crystal & space group & case & theory & remark & result & experiment \\
\hline
rhombohedral GeBi₂Te₄ & R3̄m & sheet, 2 layers & DFT (LDA) & - & conduction band minimum below the vacuum level 4.51 eV & - \\
tetragonal ordered Cs₀.₂₅K₀.₇₅ & P4/mmm & (110) surface plane, 15.1 Å film & DFT-PBEsol & doubtful & DOS near E_F (about ±0.2 eV) 0.873 states/eV per atom & - \\
orthorhombic NbTi₃Si₄ & Pmmm & neutral niobium vacancy (V(Nb)), 32-atom cell & DFT-PBE & - & average displacement of first-nearest-neighbor atoms away from the defect site -0.066 Å; maximum host-atom displacement 0.099 Å & - \\
Sb₂Te₃ & - & sheet & DFT-PBEsol & - & ⟨d_NN⟩ 2.903 Å; vertical height h between the lowest and highest atoms 6.468 Å; lattice parameter a 4.220 Å; cell length b 10.45 Å; average nearest-neighbor distance around Te (CN = 3) 2.991 Å & - \\
monoclinic RuCoSi₄ & C2/m & (110) surface plane, 3.6 Å film & DFT-PBE & doubtful: it includes the strain energy of another functional's geometry & surface energy 1.71 J m⁻² & - \\
monoclinic InGa₂Al₃P₆ & Cm & - & DFT-PBE & - & bulk elastic modulus 76 GPa & - \\
orthorhombic ordered Cs₀.₅Rb₀.₅O & Imm2 & (100) surface plane, 6.3 Å film & DFT-PBEsol & - & IP 1.94 eV & - \\
wurtzite InSb & - & - & PET-OMat-S+D3(BJ) (machine-learned potential) & - & volume per atom 35.1 Å³/atom & InSb (F-43m): volume = 33.85 Å³/atom (diffraction) \\
tetragonal PtNi₃Al₄ & P4/mmm & - & SCAN & - & DOS near E_F (about ±0.4 eV) 0.385 states/eV per atom & - \\
In2PSb & R-3m & - & DFT-PBE & - & lattice parameter a 3.995 Å; unit-cell parameter c 21.58 Å; mass per unit volume 6.388 g/cm³; ⟨d_NN⟩ 2.849 Å; min. internuclear distance 2.765 Å & - \\
WMo₂S₃Se₃ & - & sheet & DFT (LDA) & doubtful: it includes the strain energy of another functional's geometry & ΔE_f -0.84 eV/atom & - \\
D019 Mg₀.₂₅Cd₀.₇₅ & P6₃/mmc & (0001) surface plane, 10.0 Å film & DFT-PBEsol & - & ⟨d_NN⟩ 3.060 Å; separation of the film's two opposite outermost atomic planes 7.816 Å; min. internuclear distance 3.046 Å & - \\
r-TiAl₂ & - & (001) surface plane, 17.9 Å film & DFT-PBE & - & DOS near E_F (about ±0.2 eV) 0.452 states/eV per atom & - \\
orthorhombic Sb₂Se₃ & Pnma & sheet, 1 layer & PBE+D3(BJ) & - & cleavage energy 0.55 J m⁻² & - \\
Co3Ge2 & P-6m2 & (11-20) surface, 7.9 Å film & r2SCAN+rVV10 & doubtful: it includes the strain energy of another functional's geometry & surface energy 1.72 J m⁻² & - \\
1T-CrTe₂ & - & sheet, 3 layers & rVV10 & - & magnetic moment per atom 0.82 μB per atom & - \\